Calculated properties

Q: What does r²SCAN give for As1 In3 N1 P1 (P3m1)?
A: The V/N is 23 Å³/atom.

Task: estimate the RPBE result for zinc-blende AlAs (F-43m).
Answer: V/N 24 Å³/atom
As measured, AlAs (F-43m) has a volume of 22.67 Å³/atom (diffraction).

Task: estimate the r2SCAN+rVV10 result for PbGeO3 (R32).
Answer: V/N 13 Å³/atom
Experimentally, PbGeO3 (R-3) has a volume of 17.08 Å³/atom (293 K, diffraction).

Q: What does GGA-PBE give for Nb1 Si6 Ta2 (C222)?
A: The V/N is 15 Å³/atom.

Q: What does GGA-PBE give for Co2 Fe1 Pt2 (I4/mmm)?
A: The V/N is 13 Å³/atom.

Task: estimate the GGA-PBEsol result for ordered Sc0.5Ga0.5BN2 (P-42m) (+0.8% uniaxial strain along [110]).
Answer: V/N 9 Å³/atom

Task: estimate the GGA-PBE result for Al3 In1 N6 Sc2 (Amm2) (-2% biaxial strain in the (001) plane).
Answer: V/N 10 Å³/atom

Task: estimate the PW91 result for Sn2STe (Cm).
Answer: V/N 29 Å³/atom